Computed values

MgSiO3 [Ibam], +2.25% shear strain between [001] and [010] by evGW0@r²SCAN => calculated E_g (direct) 8.017 eV; vs measured: unstrained MgSiO3 (enstatite, Pbca): band gap 8.8 eV (300 K, normal-incidence specular reflectance)
tetragonal B4P2AsSb [P-4m2, no. 115], ε_[001] = -1.5%, uniaxial by GFN1-xTB (tight binding) => calculated E_g (direct) 1.178 eV
rock-salt barium oxide [Fm-3m, no. 225], at a pressure of 0.5 GPa by PBEsol+SOC => calculated E_g (direct) 1.868 eV; vs measured: BaO (NaCl type, Fm-3m) at ambient pressure: smallest direct gap 3.98 eV (single crystal, 2 K, direct gap at X point)
tetragonal CsAgCl2 by HSE06 => calculated E_g (direct) 3.999 eV
monoclinic CdHgZn2Se4 [Cm, no. 8], ε_[100] = -1%, uniaxial by MS2 => calculated E_g (direct) 0.643 eV
tetragonal LiNaMoS4 [I-4, no. 82] by r²SCAN50 => calculated E_g (direct) 5.035 eV
CdPSe3 [R-3] by rVV10 => calculated E_g (direct) 1.095 eV
w-boron nitride by revM11 => calculated E_g (direct) 15.56 eV; vs measured: BN (hexagonal (h-BN), P63/mmc): smallest direct gap 6.45 eV (film, doped, 300 K, photocurrent excitation spectroscopy)